Formula  Symmetry  System  Theory  Remark  net magnetization [Bohr magnetons per atom]  observed
MnAl  P4/mmm  (101) surface, 6.4 Å film  HISS  -  1.90  -
GdPtAl4Ge2  C2/m  -  hybrid DFT (HSE06)  -  0.88  -
BaSrLa₂V₂O₈  Amm2  -  hybrid DFT (HSE06)  -  0.29  -
Ru4CoNi3  Imm2  -  DFT (r2SCAN)  -  0.18  -
MnPt2Al  -  (110) film, about 12 Å thick, with Ga for the outermost Al  DFT (r2SCAN)  -  1.12  -
MnGa₁₂  Im3̄  (001)-oriented surface, 11.2 Å thick film  DFT (r2SCAN)  -  0.25  -
BaCaMn2O5  P4/mmm  -  N12  not the ground state  0.83  -
Co₃Zn  P4/mmm  (110)-oriented surface, 3.6 Å thick film  DFT (r2SCAN)  -  1.42  -
ZrVSe₄  P2₁  -  hybrid DFT (HSE06)  -  0.17  -
AmP  Fm-3m  (110) surface, 8.0 Å film  HSEsol  -  3.00  -
Ba₄Ir₂O₉  P3̄m1  -  hybrid DFT (HSE06)  -  0.27  -
TiVCoAl  F4̄3m  (110)-oriented surface, 8.4 Å thick film  DFT (r2SCAN)  doubtful  0.75  -
TiNbFe4  P-3m1  (10-10) surface, 8.1 Å film  DFT (r2SCAN)  doubtful  1.20  -
CeAu₄ZnGa  I4̄m2  -  DFT (LDA)  -  0.07  -
USSe  Pnma  -  DFT (PBEsol)  -  0.66  saturation moment per atom = 0.3633 μB (2 K, SQUID magnetometry)
Al₂MnWO₈  Cmmm  (010)-oriented surface, 9.7 Å thick film  HISS  -  0.25  -